Na2Ti2Sb2O (I4/mmm): calculated and measured properties

Lattice constant c: calculated: HSEsol 16.45 Å; vdW-DF-cx 16.73 Å; LDA 16.39 Å; r²SCAN 16.46 Å; rev-vdW-DF2 16.68 Å; BEEF-vdW 16.7 Å; optB88-vdW 16.6 Å; PBE 16.86 Å; PBEsol 16.7 Å; BLYP 17 Å; PBE0 16.44 Å; rVV10 16.68 Å; HSE06 16.43 Å; B3LYP 16.62 Å | experiment: 16.56 Å (diffraction)